Crystal	Space group	Case	experiment	Functional	Remark	Result
CdZn₂S₂Se	P6₃mc	(101̄0) facet, d_slab = 10.3 Å	-	HSE	-	surface energy σ 0.33 J/m2
VPd₅As	P4/mmm	neutral Vac_{Pd} defect (12-fold site), cell size N_atoms = 28	-	r²SCAN+rVV10	doubtful	M_tot per cell 7.961 Bohr magnetons
Au4Cu3	I4/mmm	(100) surface, 4.4 Å film	-	GGA-PBEsol	doubtful	density of states N(E) averaged over approximately EF ± 0.2 eV 0.372 states/eV per atom
Cr₆GaGe	Pm3̄	Pb_{Ga} defect, 1 out of 4	-	GGA-PBEsol	-	density of states N(E) averaged over approximately EF ± 0.4 eV 0.746 states/eV per atom
Cu₂Sb₃	R3̄c	(112̄0) facet, d_slab = 14.0 Å	-	r²SCAN	doubtful: this method may have relaxed the cell to another structure than the given one	surface energy σ 0.38 J/m2
KAgSe	P4/nmm	-	a = 4.52, c = 7.59 Å, density 4.84 g/cm³ (PbFCl type, X-ray density, X-ray diffraction)	GGA-PBEsol	-	unit-cell parameter a 4.441 Å; unit cell dimension c 7.645 Å; ρ_calc 4.977 g/cm^3; average nearest-neighbor distance 2.932 Å; mean separation ⟨d⟩ between silver and its 4 closest neighbors 2.758 Å
Ni₃AgAl₄	P4/mmm	Fe_{Ni} defect (site 1 of 2), 1 out of 12	-	GAM	doubtful: it includes the strain energy of another functional's geometry	energy of substitution 0.90 eV
Ta₅Fe	P4/mmm	(110) facet, d_slab = 4.5 Å	-	r²SCAN	doubtful: it includes the strain energy of another functional's geometry	surface energy σ 2.62 J/m2